Computed values

Crystal; Symmetry; System; measured; Method; Remark; Result
AgAu3Ge; C2/c; -; -; DFT (r2SCAN); -; volume 18 Å³ per atom
Hg4ZnSe4Te; Imm2; -; -; SevenNet-l3i5 (machine-learned potential); -; "Voigt–Reuss–Hill shear modulus 13.58 GPa; E_Hill 36.84 GPa; ν (Hill average) 0.357; vL (polycrystal) 2.923 km s⁻¹; vt (polycrystal) 1.380 km s⁻¹; Debye temperature (elastic) 147.9 K"
Y2CoAgO6; R-3; -; -; BEEF-vdW; doubtful: the gap is so narrow that the bands may be crossed or inverted; calculated band-gap energy 0.0 eV
Pb2IrBiO6; R-3; -; -; DFT (PBEsol); -; "density of states within about 0.2 eV of the Fermi energy 0.512 states/eV per atom; Voigt–Reuss–Hill shear modulus 42.93 GPa; E_Hill 114.8 GPa; ν (Hill average) 0.337; vL (polycrystal) 4.066 km s⁻¹; vt (polycrystal) 2.015 km s⁻¹"
VRh2; I4/mmm; -; -; DFT (r2SCAN); -; "density of states within about 0.2 eV of the Fermi energy 1.084 states/eV per atom; average Fermi velocity 4.155 10⁵ m/s; Voigt–Reuss–Hill shear modulus 92.67 GPa; E_Hill 247.5 GPa; elastic modulus C11 422.6 GPa; elastic modulus C12 108.9 GPa"
L12 TiCo3; Pm-3m; +3% equibiaxial strain in (110), other strain components zero; -; PET-OMat-S (machine-learned potential); -; "E(ε) − E(0) 24.40 meV per atom; average in-plane stress (σxx + σyy)/2 (tensile > 0) 10.41 GPa"
Ba3ZrTi2O9; Amm2; +0.5% biaxial strain in the (001) plane; -; LAK; doubtful; hole eff. mass (directional harmonic avg.) 1.445 m₀
Pb3SiC; Cm; -; -; DFT (r2SCAN); -; "volumetric mass density 8.332 g cm⁻³; average nearest-neighbor distance 2.389 Å; lattice parameter a 12.87 Å; b 3.662 Å; lattice constant c 11.26 Å; conventional-cell β 96.16 °"
TiRuSi; Pnma; ε_[010] = +1%, uniaxial; unstrained TiRuSi (Ima2): volume = 14.16 Å³/atom (diffraction); PET-MAD-S 1.6 (machine-learned potential); -; volume 14 Å³ per atom
Ge2Nb2O7; C2/m; -; -; hybrid DFT (HSE06); -; calculated band-gap energy 3.0 eV
K2NiF4-type La2NiO4; -; +2% (001) biaxial strain; -; DFT-LDA; -; net magnetic moment μ 0.1 μB per atom
Sn2STe; R-3m; -; -; hybrid DFT (HSE06); doubtful: it includes the strain energy of another functional's geometry; E_form -0.3 eV per atom
FeCoNi2; Pmm2; [001]–[100] shear strain: +1.5%; -; DFT (PBEsol); -; net magnetic moment μ 1.4 μB per atom
CuNbO3; R-3; -; -; EV93; -; "energy at which optical absorption first reaches 10 per micrometre 1.337 eV; 589 nm reflectivity 44.92 %; RI at 589 nm 3.039; k (589 nm) 2.399; RI at 193 nm 1.895; k (193 nm) 1.094"
PbIn2SnO6; R-3; under 6 GPa; -; r²SCANh; -; calculated Eg^dir 2.990 eV
Hf4TiSSe9; P3m1; -; -; PET-OMat-S (machine-learned potential); doubtful: it includes the strain energy of another functional's geometry; E_form -1.3 eV per atom
Ti4GeC2P; P-6m2; ε_[11-20] = -0.5%, uniaxial; -; DFT (PBEsol); -; "density of states within about 0.2 eV of the Fermi energy 0.384 states/eV per atom; E(ε) − E(0) 0.265 meV per atom; σ_uniaxial (tensile > 0) -1.352 GPa"
Hf2ZrTiO8; Pm; ε = +3% along [001], all other strain components zero; -; PET-MAD-S 1.6 (machine-learned potential); -; "E(ε) − E(0) 7.102 meV per atom; σ_uniaxial (tensile > 0) 3.867 GPa"
Rb2TeSeS4; P1; ε_[001] = -1.2%, uniaxial; -; r²SCAN+D3(BJ)-ATM; doubtful; hole eff. mass (directional harmonic avg.) 1.487 m₀
Ag3TlGa2Se6; I-4; -; -; PET-MAD-S 1.6 (machine-learned potential); -; bulk elastic modulus 51 GPa
Sc2AlNbO7; C2/m; C2/m order with 0% unlike pairs; -; DFT (r2SCAN); -; "median of the optical transition energies 8.421 eV; energy per atom referenced to the Cm atomic arrangement 85.96 meV per atom"
BiSb3P4Se4; P1; -; -; MACE-MPA-0+D3(BJ) (machine-learned potential); -; volume 26 Å³ per atom
Cu2ZnGeSTe3; Amm2; -; -; DFT (PBEsol); -; "density of states within about 0.4 eV of the Fermi energy 0.344 states/eV per atom; energy per atom referenced to the Cm atomic arrangement 27.15 meV per atom"
YCo2P2; P4/nmm; lattice fixed to that of YRh2P2; -; OFR2; -; calculated band-gap energy 0.0 eV